At the revTPSS level, trigonal ordered AlP0.5As0.5 (P3m1) shows an atomic volume of 21.7 A^3/atom.

When OsSi (P213) is measured, the volume is 13.22 Å³/atom (diffraction). According to revPBE, B2 OsSi has an atomic volume of 13.0 A^3/atom.

According to DFT (LDA), Ba3ZnCd2 (P-3m1) has an atomic volume of 32.8 A^3/atom.

Experimentally, AgIn2 (I4/mcm) has a volume of 22.17 Å³/atom (diffraction). At the DFT-PBEsol level, φ-AgIn2 (I4/mcm) shows an atomic volume of 21.8 A^3/atom.